Q: What does rev-vdW-DF2 give for PtPdSe4 (P21/c) (ε_[010] = +3%, uniaxial)?
A: The lattice parameter a is 5.908 Å, the unit cell dimension c is 5.756 Å, the D_calc is 7.513 g cm⁻³, the average nearest-neighbour interatomic distance is 2.447 Å, the distance from selenium to the closest atom in its first coordination shell is 2.439 Å and the maximum first-shell bond length around selenium is 2.475 Å.

Task: estimate the PBE result for NiAs-type TiTe (P63/mmc).
Answer: lattice parameter a 3.672 Å, unit cell dimension c 7.276 Å, D_calc 6.858 g cm⁻³ and average nearest-neighbour interatomic distance 2.794 Å
As measured, TiTe (P63/mmc) has a = 3.834, c = 6.39 Å (NiAs type, 298 K).

Q: What does PBEsol give for HfZr3O8 (I-42m) (P = 3 GPa)?
A: The lattice parameter a is 5.043 Å, the unit cell dimension c is 10.27 Å, the D_calc is 7.375 g cm⁻³, the average nearest-neighbour interatomic distance is 2.068 Å, the distance from hafnium to the closest atom in its first coordination shell is 2.063 Å and the maximum first-shell bond length around hafnium is 2.063 Å.

Q: What does PBE+D3(BJ) give for tsumoite (BiTe)?
A: The lattice parameter a is 4.425 Å, the unit cell dimension c is 23.83 Å, the D_calc is 8.298 g cm⁻³, the average nearest-neighbour interatomic distance is 3.102 Å, the distance from tellurium to the closest atom in its first coordination shell is 3.074 Å and the maximum first-shell bond length around tellurium is 3.251 Å.
Experimentally, BiTe (P-3m1) has a = 6.47 Å (298 K) and a density of 8.16 g/cm³ (tsumoite, hexagonal).

Q: What does PBE give for In2Sn5 (C2/m) (+1% uniaxial strain along [100])?
A: The lattice parameter a is 4.876 Å, the unit cell dimension b is 4.321 Å, the unit cell dimension c is 18.73 Å, the D_calc is 6.940 g cm⁻³, the average nearest-neighbour interatomic distance is 3.246 Å and the distance from indium to the closest atom in its first coordination shell is 3.257 Å.

Q: What does PBEsol give for Si3Ge2Sn (P3m1) (+2.4% (0001) biaxial strain)?
A: The lattice parameter a is 4.128 Å, the unit cell dimension c is 9.790 Å, the D_calc is 4.002 g cm⁻³, the average nearest-neighbour interatomic distance is 2.444 Å, the distance from silicon to the closest atom in its first coordination shell is 2.403 Å and the maximum first-shell bond length around silicon is 2.602 Å.

Q: What does PBEsol give for Nb2AsP (Imm2)?
A: The lattice parameter a is 3.354 Å, the unit cell dimension b is 3.403 Å, the unit cell dimension c is 11.45 Å, the D_calc is 7.415 g cm⁻³, the average nearest-neighbour interatomic distance is 2.541 Å and the distance from niobium to the closest atom in its first coordination shell is 2.515 Å.

Q: What does PBEsol give for SnSi3 (P-4m2)?
A: The lattice parameter a is 4.027 Å, the unit cell dimension c is 5.732 Å, the D_calc is 3.626 g cm⁻³, the average nearest-neighbour interatomic distance is 2.433 Å, the distance from silicon to the closest atom in its first coordination shell is 2.391 Å and the maximum first-shell bond length around silicon is 2.556 Å.

Q: What does r2SCAN give for Zr2TaNbN4 (Pmm2) (+1% biaxial strain in the (001) plane)?
A: The lattice parameter a is 3.096 Å, the unit cell dimension b is 5.588 Å, the unit cell dimension c is 5.300 Å, the D_calc is 9.280 g cm⁻³, the average nearest-neighbour interatomic distance is 2.233 Å and the distance from nitrogen to the closest atom in its first coordination shell is 2.204 Å.

Task: estimate the PBEsol result for Pb2ZrTiO6 (Amm2) (ε_[100] = +1%, uniaxial).
Answer: lattice parameter a 4.056 Å, unit cell dimension b 7.991 Å, unit cell dimension c 8.331 Å, D_calc 7.988 g cm⁻³, average nearest-neighbour interatomic distance 2.037 Å and distance from lead to the closest atom in its first coordination shell 2.433 Å

Task: estimate the r2SCAN result for ZrMoN2 (P-3m1).
Answer: lattice parameter a 2.969 Å, unit cell dimension c 5.821 Å, D_calc 8.041 g cm⁻³ and average nearest-neighbour interatomic distance 2.226 Å

Q: What does PBEsol give for SiSe2 (P3121) (-0.5% (0001) biaxial strain)?
A: The lattice parameter a is 5.938 Å, the unit cell dimension c is 7.201 Å, the D_calc is 4.214 g cm⁻³, the average nearest-neighbour interatomic distance is 2.304 Å, the distance from selenium to the closest atom in its first coordination shell is 2.304 Å and the maximum first-shell bond length around selenium is 2.306 Å.
In experiments on unstrained SiSe2 (Ibam), the density is 3.65 g/cm³.

Task: estimate the PBEsol result for TiTaCo6 (P4/mmm).
Answer: lattice parameter a 3.559 Å, unit cell dimension c 7.099 Å, D_calc 10.76 g cm⁻³, average nearest-neighbour interatomic distance 2.498 Å, distance from cobalt to the closest atom in its first coordination shell 2.491 Å and maximum first-shell bond length around cobalt 2.535 Å

Task: estimate the PBEsol result for La2NiSiS6 (P4/mmm).
Answer: lattice parameter a 4.531 Å, unit cell dimension c 9.032 Å, D_calc 4.988 g cm⁻³ and average nearest-neighbour interatomic distance 2.430 Å

Q: What does PBEsol give for InGa4Al3Sb8 (R3m)?
A: The lattice parameter a is 4.376 Å, the unit cell dimension c is 85.64 Å, the D_calc is 5.081 g cm⁻³, the average nearest-neighbour interatomic distance is 2.664 Å, the distance from antimony to the closest atom in its first coordination shell is 2.640 Å and the maximum first-shell bond length around antimony is 2.812 Å.

Task: estimate the PBEsol result for LuNi2B2C (I4/mmm).
Answer: lattice parameter a 3.429 Å, unit cell dimension c 10.48 Å, D_calc 8.782 g cm⁻³ and average nearest-neighbour interatomic distance 1.834 Å
When it is measured, a = 3.464, c = 10.631 Å (diffraction).

Q: What does PBEsol give for RbLiAu2 (P4/mmm) (P = 2 GPa)?
A: The lattice parameter a is 3.240 Å, the unit cell dimension c is 7.802 Å, the D_calc is 9.863 g cm⁻³, the average nearest-neighbour interatomic distance is 2.832 Å, the distance from gold to the closest atom in its first coordination shell is 2.696 Å and the maximum first-shell bond length around gold is 2.842 Å.

Task: estimate the PBE+U result for Ag3MnO3 (P42/mnm).
Answer: lattice parameter a 9.680 Å and unit cell dimension c 4.331 Å

Task: estimate the PBE result for VHfCN (P4/mmm) (+1% (001) biaxial strain).
Answer: lattice parameter a 3.188 Å, unit cell dimension c 4.304 Å, D_calc 9.695 g cm⁻³, average nearest-neighbour interatomic distance 2.152 Å, distance from carbon to the closest atom in its first coordination shell 2.152 Å and maximum first-shell bond length around carbon 2.254 Å

Task: estimate the PBE+U result for Mg2Mn9ZnO16 (C2).
Answer: lattice parameter a 8.263 Å, unit cell dimension b 8.192 Å, unit cell dimension c 9.463 Å and conventional unit-cell parameter β 90.00 °

Task: estimate the PBEsol result for Sn2SiGeO8 (Imm2).
Answer: lattice parameter a 6.440 Å, unit cell dimension b 6.469 Å, unit cell dimension c 6.008 Å, D_calc 6.184 g cm⁻³ and average nearest-neighbour interatomic distance 1.862 Å

Q: What does r2SCAN give for Sr2TiRuO6 (P4/mmm) (P = 4.5 GPa)?
A: The lattice parameter a is 3.893 Å, the unit cell dimension c is 7.806 Å, the D_calc is 5.897 g cm⁻³, the average nearest-neighbour interatomic distance is 2.098 Å, the distance from oxygen to the closest atom in its first coordination shell is 1.925 Å and the maximum first-shell bond length around oxygen is 1.978 Å.

Task: estimate the PBEsol result for Si5Ge2CSn2 (Imm2) (P = 3 GPa).
Answer: lattice parameter a 3.807 Å, unit cell dimension b 3.830 Å, unit cell dimension c 27.57 Å, D_calc 4.421 g cm⁻³, average nearest-neighbour interatomic distance 2.292 Å and distance from germanium to the closest atom in its first coordination shell 2.344 Å

Q: What does PBE give for Na2Ti2Sb2O (I4/mmm) (+2.4% (110) biaxial strain)?
A: The lattice parameter a is 4.164 Å, the unit cell dimension c is 17.26 Å, the D_calc is 4.456 g cm⁻³, the average nearest-neighbour interatomic distance is 2.609 Å, the distance from antimony to the closest atom in its first coordination shell is 2.917 Å and the maximum first-shell bond length around antimony is 3.633 Å.
When unstrained Na2Ti2Sb2O (anti-K2NiF4 type, I4/mmm) is measured, a = 4.16, c = 16.558 Å (150 K, powder neutron diffraction).